Calculated properties

We ran r²SCAN+rVV10 on C3Sr (P-1) and found that its energy of formation is -0.11 eV per atom.
We ran r2SCAN on Sr2Nb2O5 (Cmcm) and found that its density is 5.77 g/cm³, its energy above competing phases is 38 meV/atom, its cohesive energy is 6.28 eV/atom and its states at Fermi level is 0.25 per eV per atom.
We ran r²SCAN+U+rVV10 on Cs2O9S2V (Cc) (remark: the magnetic order is undecided) and found that its largest atomic moment is 0.71 μB, its magnetisation is 0.00 T and its lead of parallel spins over the best other order is 0.0 meV per magnetic atom.
We ran r²SCAN+U on Co3F12Mn (C2/c) and found that its density is 3.98 g/cm³ and its energy above competing phases is 20 meV/atom.
When orthorhombic perovskite O3SrTc(100) surface (Pnma) is calculated with r2SCAN, the surface energy is 1.56 J/m².
We ran r²SCAN+U+rVV10 on NiO5Sb2Zn (P2_1/c) and found that its energy of formation is -1.45 eV per atom.
We ran r²SCAN+rVV10 on Bi2Ge2Mg (R-3m) and found that its volume is 26.3 Å³ per atom.
When Nb3O6Y (P-62m) is calculated with HSE06, the calculated least direct gap is 2.25 eV.
When Al5CrMnNb (I4mm) is calculated with r2SCAN, the bulk modulus is 132 GPa.
When the (102) surface of AgHg2InTe4 (P-42m) is calculated with r²SCAN+rVV10, the surface energy is 0.33 J/m².
When CuNbO4 (Pbcm) is calculated with r2SCAN, the energy of formation is -1.94 eV per atom.
When CHf6Zr2 (Pmn2_1) is calculated with r2SCAN, the net moment is 0.00 μB per atom.
When ZnGaSnSb3 (P21) is calculated with r²SCAN+rVV10, the net moment is 0.00 μB per atom.
When Al2BiSb (R-3m) is calculated with r²SCAN+rVV10, the density is 6.52 g/cm³, the energy above competing phases is 231 meV/atom, the cohesive energy is 3.10 eV/atom and the states at Fermi level is 0.44 per eV per atom.
We ran the RPA on the bulk modulus (on r²SCAN's orbitals) on NTa (P-62m) and found that its bulk modulus by the RPA is 328 GPa. Experiment gives NTa (P-62m) a bulk modulus of 288 GPa (powder, synchrotron X-ray diffraction in a diamond anvil cell).
When NaAlO2 (I-42d) is calculated with r²SCAN+rVV10, the volume is 12.0 Å³ per atom.
We ran r2SCAN on IrMn2(114) surface (I4_1/amd) and found that its surface energy is 2.18 J/m².
We ran HSE06 on O5V2 (C2/m) and found that its calculated band gap is 1.65 eV. As measured, O5V2 (orthorhombic alpha-O5V2, Pmmn) has an optical gap of 2.47 eV (powder, UV-Vis absorption).
When Sc2CrN3 (P-3m1) (compare: elements) is calculated with PBEsol, the volume in PBEsol is 10.07 Å³ per atom, the formation energy in PBEsol is -1.598 eV per atom and the largest moment on an atom in PBEsol is 1.97 μB.
When paramontroseite O2V(201) surface is calculated with r2SCAN, the surface energy is 0.65 J/m².
When Si2SmTc2 (I4/mmm) (no spin) is calculated with r2SCAN, the energy of formation is -0.65 eV per atom.
We ran r2SCAN on Mn2V5Zn3 (P4/mmm) and found that its volume is 13.8 Å³ per atom.
When the (0001) surface of Hf2ZrNi9 (P-3m1) (no spin) is calculated with PBEsol, the work function is 4.74 eV.
We ran r2SCAN on N3VW (P-6m2) and found that its energy of formation is -0.59 eV per atom.
When C3Mn3V2(111) surface (C2/m) is calculated with r2SCAN, the work function is 4.18 eV.
When GePd7 (Fm-3m) is calculated with r2SCAN, the energy of formation is -0.18 eV per atom.
When Ge2N4Ti (Imma) is calculated with r2SCAN, the volume is 10.2 Å³ per atom.
When O5SiTe (Pna2_1) is calculated with r²SCAN+rVV10, the density is 4.28 g/cm³, the energy above competing phases is 77 meV/atom and the cohesive energy is 4.89 eV/atom.
When MgSc2O4 (Cmc21) is calculated with r2SCAN, the density is 4.01 g/cm³, the energy above competing phases is 79 meV/atom and the cohesive energy is 6.54 eV/atom.
We ran r2SCAN on Fe4GaSb3 (P6_3/mmc) and found that its bulk modulus is 86 GPa.
We ran r2SCAN on AuInHfF6 (P-1) and found that its energy of formation is -3.08 eV per atom.
We ran r²SCAN+U on MgO7V3 (Pnma) and found that its density is 3.65 g/cm³ and its energy above competing phases is 29 meV/atom.